DFT results

compound; space group; system; method; remark; result; observed
AlB3N4; C2/m; -0.5% biaxial strain in the (001) plane; rVV10; doubtful: the cell may not be fully relaxed; "hole mass (harmonic mean over directions) 1.784 m_e; energy relative to the unstrained cell 0.886 meV/atom"; -
antifluorite Rb2O; Fm-3m; -; rev-vdW-DF2; doubtful; hole mass (harmonic mean over directions) 3.252 m_e; -
antifluorite Li2Te; -; -; DFT (r2SCAN); -; hole mass (harmonic mean over directions) 0.499 m_e; -
ordered Sb2Se1.5Te1.5; Pm; -; GLLB-SC; -; hole mass (harmonic mean over directions) 0.616 m_e; -
TiSi4C5; P3m1; -; DFT-PBEsol; -; hole mass (harmonic mean over directions) 0.748 m_e; -
InAlO3; R3; +0.75% biaxial strain parallel to (0001); DFT (LDA); doubtful; hole mass (harmonic mean over directions) 2.708 m_e; -
Cu2PbGeS4; I-4; +1.2% biaxial strain parallel to (001); WC; -; hole mass (harmonic mean over directions) 0.790 m_e; -
spinel Lu2CdSe4; -; +0.5% biaxial strain parallel to (110); DFT-PBE; -; "hole mass (harmonic mean over directions) 0.288 m_e; energy relative to the unstrained cell 0.549 meV/atom; mean in-plane stress, positive in tension 0.477 GPa"; -
InScZnO4; R3m; lattice parameters set to InGaZnO4 values; DFT (LDA); -; hole mass (harmonic mean over directions) 1.700 m_e; -
Mg5ZnS5Se; P2; -; DFT-PBEsol; -; hole mass (harmonic mean over directions) 0.582 m_e; -
Tl2InI3; Cmmm; at 1.5 GPa; LAK; -; hole mass (harmonic mean over directions) 0.343 m_e; -
Sn2Ge3SiN8; C2; -; PBE+D3; doubtful; hole mass (harmonic mean over directions) 1.716 m_e; -
LuAlHfO5; Amm2; -; mBJ; -; hole mass (harmonic mean over directions) 2.872 m_e; -
CsO; Immm; -; optB86b-vdW; -; hole mass (harmonic mean over directions) 1.835 m_e; -
ZnSnO3; R32; -; DFT-PBEsol; -; hole mass (harmonic mean over directions) 1.598 m_e; -
WMo2S6; Cm; (001) plane strained biaxially by +3%, remaining dimensions unchanged; GFN1-xTB (tight binding); -; "hole mass (harmonic mean over directions) 0.888 m_e; energy relative to the unstrained cell 19.36 meV/atom; mean in-plane stress, positive in tension 5.628 GPa"; -
ordered Sn0.375Si0.625; Pm; -; DFT-PBEsol; doubtful: the gap is so narrow that the bands may be inverted; hole mass (harmonic mean over directions) 0.128 m_e; -
zinc-blende GeC; F-43m; -; DFT-PBEsol; -; "hole mass (harmonic mean over directions) 0.339 m_e; shear modulus (Hill average) 151.7 GPa; Young's modulus (Hill average) 357.3 GPa; elastic constant C11 326.3 GPa; elastic constant C12 113.9 GPa"; -
Sn2Ge2P2IBr; -; 2D sheet, both in-plane lattice constants changed by -0.75%; DFT-PBE; -; hole mass (harmonic mean over directions) 0.430 m_e; -
cubic perovskite LaAlO3; -; -; PBE+D3(BJ); doubtful; hole mass (harmonic mean over directions) 0.914 m_e; -
Sn3N4; P31c; -; DFT-PBE; doubtful: the gap is so narrow that the bands may be inverted; hole mass (harmonic mean over directions) 1.528 m_e; -
WMoS3Se; -; 2D sheet, uniaxial strain of +0.8% in the sheet plane, transverse to the shortest primitive vector; DFT-PBEsol; -; "hole mass (harmonic mean over directions) 0.504 m_e; energy relative to the unstrained cell 0.703 meV/atom; uniaxial stress, positive in tension 1.049 N/m"; -
MnO2; P4_2nm; -; DFT-PBE; -; "hole mass (harmonic mean over directions) 2.122 m_e; largest spin moment on one atom 2.211 μB"; MnO2 (rutile, P42/mnm): ordered moment = 2.34 μB (for Mn, neutron scattering)
CaCdZn2O4; Amm2; +3% biaxial strain in the (010) plane, other dimensions held; vdW-DF-C09; -; "hole mass (harmonic mean over directions) 0.553 m_e; energy relative to the unstrained cell 22.39 meV/atom; mean in-plane stress, positive in tension 7.725 GPa"; -